First-principles data

According to MS2, α-SnSe (Pnma, No. 62) has a calculated smallest direct gap of 0.68 eV. Experimentally, SnSe (Pnma) has a smallest direct gap of 1.2 eV (orthorhombic, 300 K). According to r2SCAN+rVV10, corrected for spin-orbit coupling, defect chalcopyrite HgIn2Se4 has an E_form of -0.58 eV/atom. According to PBE+U, orthorhombic MgCr2O4 (Cmcm, No. 63) has a bulk elastic modulus of 177 GPa. Measurements on it find a bulk modulus of 185.4 GPa (with its pressure derivative fixed at 4, by x-ray diffraction under pressure). At the r2SCAN+rVV10 level, LaNi12B6 (Cmc21) shows a cell volume per atom of 10.1 Å³/atom. Measurements on it find a volume of 10.37 Å³/atom (diffraction). According to PBE0, K2Zn(CN)4 (Fd-3m) has a cell volume per atom of 22.9 Å³/atom. When it is measured, the volume is 22.41 Å³/atom (diffraction). According to r2SCAN, Reuss's bound at 300 K, cubic Y2O3 (Ia-3, No. 206) has a bulk elastic modulus of 144 GPa. Experiment gives it a bulk modulus of 149.5 GPa (single crystal, Brillouin scattering). According to GGA-PBEsol, beryllonite (NaBePO4) (P21/c) has an E_form of -2.52 eV/atom. According to RPBE, orthorhombic Li2GeO3 (Cmc21, No. 36) has an effective isotropic shear modulus μ of 40.7 GPa, an effective isotropic Young modulus Y of 99.8 GPa, a Poisson coefficient ν in the isotropic approximation of 0.227, an elastic constant C11 of 119 GPa, an elastic constant C12 of 33.8 GPa and an elastic constant C13 of 35.0 GPa. According to GGA-PBE, CdI2-type ZrSe2 has a unit cell dimension a of 3.799 Å and a c lattice constant of 6.911 Å. In the lab, it shows a = 3.771, c = 6.148 Å (CdI2 type). According to r²SCAN, orthorhombic NaAsSe2 (Pbca, No. 61) has an E_form of -0.65 eV/atom. According to OFR2, 1T-TiSe2 (P-3m1, No. 164) has a bulk elastic modulus of 32 GPa. At the revPBE+D3 level, half-Heusler TiNiSn shows an effective isotropic shear modulus μ of 76.8 GPa, an effective isotropic Young modulus Y of 195 GPa, a Poisson coefficient ν in the isotropic approximation of 0.268, an elastic constant C11 of 250 GPa, an elastic constant C12 of 84.7 GPa and an elastic constant C13 of 84.7 GPa. Experiment gives it a shear modulus of 67.5 GPa (half-Heusler, isotropic polycrystal, printed as c44, RUS), a Young's modulus of 171.6 GPa (half-Heusler, polycrystal, RUS) and a Poisson's ratio of 0.271 (half-Heusler, polycrystal, hot-pressed). According to LDA, cubic perovskite RbCaF3 has a cell volume per atom of 16.4 Å³/atom. As measured, RbCaF3 (Pm-3m) has a volume of 17.56 Å³/atom (diffraction). At the GGA-PBEsol level, cubic Cu2NiSn (Fm-3m, No. 225) shows a cell volume per atom of 13.3 Å³/atom. Experiment gives it a volume of 13.26 Å³/atom (diffraction). At the r2SCAN+D3 level, orthorhombic RbY(TeO3)2 (Pnma, No. 62) shows a cell volume per atom of 17.5 Å³/atom. Experiment gives it a volume of 17.90 Å³/atom (298 K, diffraction). According to AM05, cubic BaSnO3 has a unit cell dimension a of 4.127 Å. As measured, BaSnO3 (Pm-3m) has a = 4.115 Å (cubic perovskite). At the HSEsol level, cubic perovskite TlMnCl3 (Pm-3m) shows an effective isotropic shear modulus μ of 19.4 GPa, an effective isotropic Young modulus Y of 50.1 GPa, a Poisson coefficient ν in the isotropic approximation of 0.293, an elastic constant C11 of 71.3 GPa, an elastic constant C12 of 24.7 GPa and an elastic constant C13 of 24.7 GPa. At the PBE0 level, orthorhombic GdScO3 (Pnma, No. 62) shows a high-frequency dielectric constant of 4.19. According to r²SCAN, rock-salt LaN (Fm-3m) has an E_form of -1.52 eV/atom. Experimentally, LaN (Fm-3m) has a formation enthalpy of -72 kcal/mol, or -1.56 eV/atom (NaCl type). At the vdW-DF2 level, PbF2 (Fm-3m) shows an effective isotropic shear modulus μ of 21.9 GPa, an effective isotropic Young modulus Y of 58.9 GPa, a Poisson coefficient ν in the isotropic approximation of 0.348, an elastic constant C11 of 98.1 GPa, an elastic constant C12 of 48.2 GPa and an elastic constant C13 of 48.2 GPa. When PbF2 (Fm-3m) is measured, the shear modulus is 22.7 GPa (β), the Young's modulus is 60.6 GPa (β), the Poisson's ratio is 0.334 (fluorite, 298 K, Hill average of single-crystal elastic constants, resonance), the C11 is 96.1 GPa (at room temperature) and the C12 is 47.2 GPa (fluorite, single crystal). At the B3LYP level, alabandite (MnS) (remark: in its own antiferromagnetic order) shows a net spin moment of 0.00 μB per atom. According to GGA-PBE, distorted-rutile NbO2 (I41/a, No. 88) has a cell volume per atom of 12.0 Å³/atom. Measurements on it find a volume of 11.69 Å³/atom (diffraction). According to B3LYP, cubic Cs2KMnF6 has an E_form of -3.02 eV/atom. According to vdW-DF3-opt2, cubic GaMo4S8 has a calculated band gap of 0.00 eV. At the PBE0 level, Heusler alloy Ru2TiGe shows a calculated smallest direct gap of 1.52 eV. At the r2SCANh level, AlO(OH) (Pmn21) shows a unit cell dimension a of 2.824 Å, a lattice parameter b of 4.219 Å and a c lattice constant of 4.703 Å. Measurements on it find a = 2.83 Å (single crystal, 295 K, single-crystal X-ray diffraction, on the paper's own axes). At the r2SCAN+rVV10 level, cubic Cd4As2Br3 (Pa-3, No. 205) shows a calculated smallest direct gap of 1.45 eV. According to AM05, Na2In2GeS6 (Cc) has a calculated band gap of 2.39 eV. When it is measured, the band gap is 3.17 eV (powder, 298 K, UV-vis diffuse reflectance). At the BEEF-vdW level, diamond-cubic Ge shows a bulk elastic modulus of 55 GPa. When it is measured, the bulk modulus is 77 GPa (diamond cubic). According to r2SCAN+rVV10, tetragonal EuIrGe3 (I4mm, No. 107) has a bulk elastic modulus of 107 GPa. Experiment gives it a bulk modulus of 100 GPa (powder, 295 K, synchrotron XRD to 38 GPa in neon). At the PBE0 level, MgCu2-type LaAl2 shows a bulk elastic modulus of 71 GPa. When it is measured, the bulk modulus is 69 GPa. At the r²SCAN level, B2 NiAl shows an atomization energy per atom of 4.79 eV/atom.